DFT results

Calculations on hexagonal scandium monoselenide in P-6m2 with rSCAN yield a volume per atom of 20.6 Å^3/atom. In experiments on ScSe (Fm-3m), the volume is 20.09 Å³/atom (diffraction).
Calculations on rhombohedral NaLi2BiI6 in R3 (+3% biaxial strain in the (0001) plane) with DD-RSH-CAM+SOC yield a calculated minimum direct band gap of 2.900 eV.
Calculations on triclinic CdZnSi2SbP3 in P1 with hybrid DFT (HSE06) yield a calculated minimum direct band gap of 1.598 eV.
Calculations on trigonal Ir2Ni in P-3m1 (+2% uniaxial strain along [11-20]) with hybrid DFT (HSE06) yield a near-Fermi-level density of states (DOS, window half-width ≈ 0.2 eV) of 0.514 states/eV per atom, a spin polarization near the Fermi level of 11.66 %, a maximum spin magnetic moment on a single atom of 1.265 μ_B, a strain energy E_s of 7.565 meV per atom and a stress along the uniaxial loading direction (positive for tension) of 8.911 GPa.
Calculations on rhombohedral HgZn4S4Se in R3m with hybrid DFT (HSE06) yield a calculated minimum direct band gap of 1.144 eV.
With hybrid DFT (HSE06), we obtain for tetragonal Ca2IrCuC in P4/mmm a near-Fermi-level density of states (DOS, window half-width ≈ 0.2 eV) of 0.321 states/eV per atom, a VRH shear modulus G of 43.51 GPa, a Young's modulus E in the Hill approximation of 110.3 GPa, a second-order elastic constant C11 of 129.2 GPa, a second-order elastic constant C12 of 16.58 GPa and a second-order elastic constant C13 of 20.66 GPa.
With rev-vdW-DF2, we obtain for orthorhombic SrAg2GaZn in Imm2 a volume per atom of 21.9 Å^3/atom.
Calculations on trigonal ordered Ga0.5Al0.5N in P3m1 (+2.4% biaxial strain in the (10-10) plane, other dimensions held) with DFT-LDA yield a calculated energy gap of 2.54 eV.
With DFT (r2SCAN), we obtain for trigonal Sc6O in P-31m (at 2 GPa) a calculated energy gap of 0.00 eV.
Calculations on orthorhombic ordered Mg0.5Zn0.5O in Cmmm (+0.5% biaxial strain in the (001) plane) with WC yield a calculated energy gap of 2.00 eV. When Mg0.5Zn0.5O (alloy) is measured, the band gap is 4.5 eV (film, metastable solid solution).
Calculations on orthorhombic ZrCuGaAl in Pmmm with DFT (r2SCAN) (remark: without LO-TO splitting) yield a highest optical phonon frequency at Γ of 338 1/cm.
With AM05, we obtain for YAlN2 in P2/m (on the lattice of ScAlN2) (remark: doubtful: the gap is so narrow that the bands may be crossed or inverted) a calculated energy gap of 0.06 eV.
Calculations on frohbergite (iron ditelluride) (at 3 GPa) with PBEsol+DMFT yield a largest lasting magnetic moment of any d shell in the paramagnetic regime of 0.090 μ_B and a largest instantaneous d-shell moment m_inst of 1.550 μ_B.
With SG4, we obtain for trigonal Ag2SnF6 in P-31m a formation energy from the elements of -1.74 eV/atom.
Calculations on trigonal ordered Ga0.875Al0.125S in P3m1 with HSE06+D3(BJ) yield a calculated energy gap of 2.00 eV.
Calculations on monoclinic Ti4Co7Ni in P2/m with DFT (r2SCAN) yield a shortest bond length from Ti to its first coordination sphere of 2.714 Å and a maximum distance from Ti to its first-shell neighbors of 2.866 Å.
With DFT (PBEsol), we obtain for monoclinic Sr2CaPbTe4 in P2/m (+1.5% uniaxial strain along [001], other dimensions held) a static dielectric constant of 17.7.
With DFT (PBEsol), we obtain for tetragonal Cd3Pt4Ga in I4/mmm a second-order elastic constant C33 of 237.8 GPa, a second-order elastic constant C44 of 62.92 GPa, a Poisson's ratio (Voigt–Reuss–Hill average) of 0.358, a v_L (polycrystal) of 4.042 km s⁻¹, a shear sound speed (polycrystalline) of 1.902 km s⁻¹ and a Θ_D (elastic) of 252.2 K.
With LAK, we obtain for Cs3Li2Cl5 in Imm2 (remark: doubtful: it includes the strain energy of another functional's geometry) a formation energy from the elements of -2.26 eV/atom.
Calculations on damiaoite (PtIn2) with DFT (PBEsol) (remark: doubtful) yield a near-Fermi-level density of states (DOS, window half-width ≈ 0.4 eV) of 0.347 states/eV per atom.
With optB88-vdW, we obtain for L12 Pt3Ag in Pm-3m (+2% uniaxial strain along [110]) a lowest zone-center optical phonon frequency (negative if imaginary) of 108.0 1/cm.
Calculations on KN3 in R-3m with PET-OMat-S (machine-learned potential) (remark: without LO-TO splitting) yield a highest optical phonon frequency at Γ of 2165 1/cm. As measured, KN3 (I4/mcm) has a highest zone-centre phonon of 2002 cm⁻¹ (infrared).
Calculations on RbLiTe in P4/nmm with r²SCAN+D3(BJ) yield a calculated minimum direct band gap of 2.892 eV.
Calculations on orthorhombic Ga2AlBP4 in Amm2 with SCAN yield a calculated minimum direct band gap of 1.280 eV.